{"compound": "ε-FeSi-type NiSi", "system": "Pd on the Si site, 1 in 16", "method": "DFT (r2SCAN)", "energy of substitution [eV]": -1.65}
{"compound": "Pt2Ni2Cu5Al", "space_group": "C2", "system": "(100) surface, 6.3 Å film", "method": "r2SCAN+rVV10", "workfunction [eV]": 5.07}
{"compound": "CoPt3", "space_group": "Pm-3m", "method": "hybrid DFT (HSE06)", "electronic density of states near the Fermi level (within about 0.4 eV) [states/eV per atom]": 0.521, "electron spin polarization in an energy window around E_F [%]": 0.89, "largest atomic spin magnetic moment [Bohr magnetons]": 2.458, "measured": "ordered moment = 1.64 μB (Cu3Au type, for Co, atomically ordered)"}
{"compound": "GeO", "space_group": "Pca21", "system": "freestanding sheet, 2 layers", "method": "hybrid DFT (HSE06)", "m_e* [m_e]": 0.79}
{"compound": "Cr3N2", "space_group": "R-3c", "system": "(0001) surface, 9.4 Å film", "method": "PBEsol+DMFT", "largest lasting magnetic moment of any d shell in the paramagnetic regime [Bohr magnetons]": 0.525, "instantaneous d-shell moment (maximum over sites) [Bohr magnetons]": 2.068, "mass enhancement factor": 1.550}
{"compound": "Sr2Rh3Pt", "space_group": "R-3m", "system": "neutral Rh antisite on the Pt site, 24-atom cell, from the pure elements", "method": "vdW-DF-cx", "remark": "doubtful: it includes the strain energy of another functional's geometry", "E_f [eV]": 1.17}
{"compound": "Ti2Pt3", "space_group": "Cmcm", "system": "(010) surface plane, 4.7 Å film", "method": "hybrid DFT (HSE06)", "theoretical energy gap [eV]": 0.00}
{"compound": "Na2CrF4", "space_group": "P21/c", "method": "r2SCAN+rVV10", "cell volume per atom [Å³ per atom]": 12.4, "measured": "volume = 12.92 Å³/atom (diffraction)"}
{"compound": "V2CdBr6", "system": "freestanding sheet", "method": "HISS", "IP [eV]": 7.43}
{"compound": "mitrofanovite Pt3Te4", "space_group": "R-3m", "system": "Ir on the Pt site (next to 3 Pt and 3 Te), 8.33% Ir", "method": "DFT (r2SCAN)", "electronic density of states near the Fermi level (within about 0.4 eV) [states/eV per atom]": 0.333}
{"compound": "Ti2Pd2InBi", "space_group": "I-42d", "method": "DFT-PBEsol", "remark": "without LO-TO splitting", "highest optical phonon frequency at Γ [cm-1]": 232}
{"compound": "CsCaMnCl6", "space_group": "C2", "system": "neutral Cs self-interstitial, 27-atom cell, from the pure elements", "method": "hybrid DFT (HSE06)", "remark": "doubtful: it includes the strain energy of another functional's geometry", "E_f [eV]": -3.48}